Computed values

Q: What does HSE06@PBE give for the (11-20) surface of AlH3 in R-3c (11.2 Å film)?
A: The electron affinity is 4.51 eV.

Q: What does r2SCAN+rVV10 give for an ultrathin sheet of MoNbS<sub>4</sub> in Cm, No. 8 (number of layers: 3)?
A: The density of states within about 0.2 eV of the Fermi level is 0.477 states/eV per atom.

Task: estimate the GLLB-SC result for an ultrathin sheet of MoWS<sub>2</sub>Te<sub>2</sub> in Cm, No. 8 (number of layers: 2).
Answer: computed smallest direct gap 1.755 eV

Q: What does PBE+D3(BJ) give for Pt substituting for Sn in NbSnTe4 in P2/m (1 in 4)?
A: The substitution energy is -0.09 eV.

Task: estimate the rev-vdW-DF2 result for Mo<sub>2</sub>WS<sub>4</sub>Se<sub>2</sub> in P3m1, No. 156.
Answer: lattice constant a 3.215 Å and lattice constant c 18.80 Å

Task: estimate the LDA result for the (100) facet of GaInSTe in Pmn2<sub>1</sub>, No. 31 (8.2 Å thin film).
Answer: electron affinity 5.12 eV

Q: What does PBEsol give for F substituting for O (2-fold site) in HfSnGe2O8 in I-4 (12.5% F)?
A: The computed widest gap near the Fermi level is 1.452 eV and the computed gap between filled and empty levels is 0.000 eV.

Task: estimate the PBE+D3(BJ) result for the (0001) facet of hcp copper in P6<sub>3</sub>/mmc, No. 194 (14.9 Å thin film).
Answer: computed band gap 0.00 eV
As measured, bulk Cu (phase not stated) has a band gap of 0 eV (a metal, no gap).

Q: What does PBE give for the (100) facet of pyrite palladium diselenide (9.3 Å thin film)?
A: The work function is 4.78 eV.
In experiments on PdSe2 (puckered pentagonal layered, Pbca), the work function is 4.88 eV (film, 20 layers, Kelvin probe force microscopy).

Q: What does HSE06@PBE give for the (111) facet of vacancy-ordered double perovskite cesium tin(IV) bromide (12.5 Å thin film)?
A: The computed band gap is 2.71 eV.

Task: estimate the PBE+D3(BJ) result for an ultrathin sheet of sodium tetrachlorobismuthate (NaBiCl<sub>4</sub>) in C2/m, No. 12 (1L).
Answer: cleavage energy 0.18 J/m²

Q: What does LDA give for B replacing C (BC) in Hf<sub>4</sub>C<sub>3</sub>N in Pm-3m, No. 221 (substituted fraction x = 1/12) (remark: doubtful)?
A: The substitution energy is 1.03 eV.